Within DFT-LDA, perovskite YbFO is found to have a lattice constant a of 5.335 Å, a lattice constant b of 7.203 Å and a lattice constant c of 4.997 Å. Measurements on it find a = 5.557, b = 7.57, c = 5.233 Å (diffraction, on the paper's own axes). Within MS2, 1T-hafnium(IV) telluride is found to have a lattice constant a of 3.902 Å and a lattice constant c of 6.821 Å. When it is measured, a = 3.95, c = 6.66 Å (hexagonal). orthorhombic barium diiodide was studied in rVV10, where its lattice constant a equals 8.930 Å, its lattice constant b equals 5.310 Å and its lattice constant c equals 10.774 Å. When it is measured, a = 8.922, b = 5.304, c = 10.695 Å (quoted from Brackett et al., on the paper's own axes). columbite-type calcium metaniobate was studied in vdW-DF-cx, where its lattice constant a equals 14.974 Å, its lattice constant b equals 5.741 Å and its lattice constant c equals 5.211 Å. When CaNb2O6 (Pbcn) is measured, a = 14.981, b = 5.749, c = 5.224 Å (powder, X-ray diffraction, on the paper's own axes).